Computed values

Compound  Space group  System  Functional  Remark  Result  measured
ZnSnP2  #8  -  a fit to the RPA's screening (on r2SCAN's bands)  -  range-separation parameter of the model dielectric function 1.22 Å⁻¹  -
Al2Te3  #12  -  G₀W₀@r2SCAN (with r2SCAN's spin-orbit coupling added)  -  calculated lowest direct G₀W₀ quasiparticle gap including SOC 2.45 eV; calculated E_g,dir − E_g (G0W0+SOC) 0.07 eV  -
ZnMnTeO6  #150  -  r2SCAN+U  -  maximum atomic magnetic moment μ_max 2.60 μ_B; magnetization 0.00 T; ferromagnetic stabilization energy relative to the lowest competing magnetic order -1 meV per magnetic atom  -
K6SeS2  #71  -  DFT (r2SCAN)  -  ΔE_f -1.27 eV atom⁻¹  -
Zn4In3Ga3As6Te4  P1  -  r2SCAN+rVV10  -  compression modulus 59 GPa  -
UMn2Si2  I4/mmm  -  DFT (r2SCAN)  -  maximum atomic magnetic moment μ_max 3.13 μ_B; magnetization 0.00 T; Fermi-level spin polarization magnitude 0.00 %; ferromagnetic stabilization energy relative to the lowest competing magnetic order -90 meV per magnetic atom  -
CsZn2AlTe4  #154  -  HSE06+D3  -  calculated direct gap E_g^dir 2.11 eV; calculated E_gap with SO coupling 1.84 eV; ρ 5.37 g/cm3; E_hull (compound itself excluded from the hull) 98 meV/atom  -
beta′-MoO3  -  -  DFT (r2SCAN)  -  atomic volume 13.4 Å³ per atom  volume = 13.34 Å³/atom (diffraction)
AgCuHgSnS4  I-4  -  DFT (r2SCAN)  -  atomic volume 22.9 Å³ per atom  -
GaThSe3  R-3  -  r2SCAN+D4  -  net spin moment 0.00 μB/atom  -
Er3O3SeCl  #166  -  vdW-DF-cx  -  layer exfoliation energy 14.4 meV/Å^2  -
Na2TaAs2  #72  -  DFT (PBEsol)  -  compression modulus 30 GPa  -
HfPO3N  #76  point defect Na_i  the study of a defect (r2SCAN, against HSE06's band edges, with one trapped carrier's self-interaction removed)  -  defect formation energy at mid-gap under the most favorable growth conditions 5.93 eV; formation energy of interstitial Na at mid-gap, referenced to elemental Na 3.32 eV  -
KLi3In4Te8  #81  -  r2SCAN+rVV10  -  atomic volume 35.7 Å³ per atom  -
Cs4Rb2C32Te9  #25  -  r2SCAN+rVV10  -  ΔE_f -0.23 eV atom⁻¹  -
KGd2H2S2  P63/mmc  -  DFT (r2SCAN)  -  compression modulus 53 GPa  -
NiCuH  #123  -  DFT (r2SCAN)  -  atomic volume 8.0 Å³ per atom  -
YZrAsS  #129  -  DFT (r2SCAN)  -  ΔE_f -1.75 eV atom⁻¹  -
orthorhombic CdP2  -  -  hybrid DFT (HSE06)  -  calculated direct gap E_g^dir 2.43 eV; calculated E_gap with SO coupling 2.11 eV  CdP2 (P43212): band gap = 2.02 eV (single crystal, 293 K)
cubic inverse perovskite Ca3SiO  -  -  r2SCAN+rVV10  -  atomic volume 20.5 Å³ per atom  Ca3SiO (Pnma): volume = 20.98 Å³/atom (diffraction)
MnSi  Pnma  -  DFT (r2SCAN)  -  ΔE_f -0.22 eV atom⁻¹  MnSi (P213): formation enthalpy = -14.48 kcal/mol (298 K)
chalcopyrite BeCN2  -  -  DFT (r2SCAN)  -  ρ 3.34 g/cm3; E_hull (compound itself excluded from the hull) 131 meV/atom; atomisation energy per atom 5.70 eV atom⁻¹  -
Mn2P  #62  (210) slab  RPBE  -  E_ads(N) from RPBE -1.00 eV  -
Yb2ScTaO6  #14  -  a fit to the RPA's screening (on r2SCAN's bands)  -  range-separation parameter of the model dielectric function 1.39 Å⁻¹  -
Ca24Mg7PtO32  C2/m  -  PBE0  -  atomic volume 12.8 Å³ per atom  -
Ga2Mo3O12  R-3c  (01-12) surface, on: cation  r2SCAN+U  -  cation-site H2O adsorption energy -1.11 eV; cation-site NH3 adsorption energy -1.47 eV; E_ads(H2O) − E_ads(NH3) on a metal or metalloid ion 0.36 eV  -
Li2BiAsS4  P21  (150) surface  r2SCAN+D4  may be polar  E_surf 0.40 J m-2  -
CuPtO2  #53  -  DFT (r2SCAN)  -  compression modulus 183 GPa  -
Mn2Al2Si  #129  (001) slab  DFT (r2SCAN)  -  E_surf 1.52 J m-2  -
Rb4BaCa3Zr2O10  C2  -  r2SCAN+U ΔSCF, scaled to measurement  -  estimated position of the lowest-energy 4f–5d absorption of trivalent cerium 1.96 eV  -
K2MgAu9  #187  -  DFT (r2SCAN)  -  ΔE_f -0.30 eV atom⁻¹  -
Sr9YV6O26  #6  -  r2SCAN+U  -  ΔE_f -3.05 eV atom⁻¹  -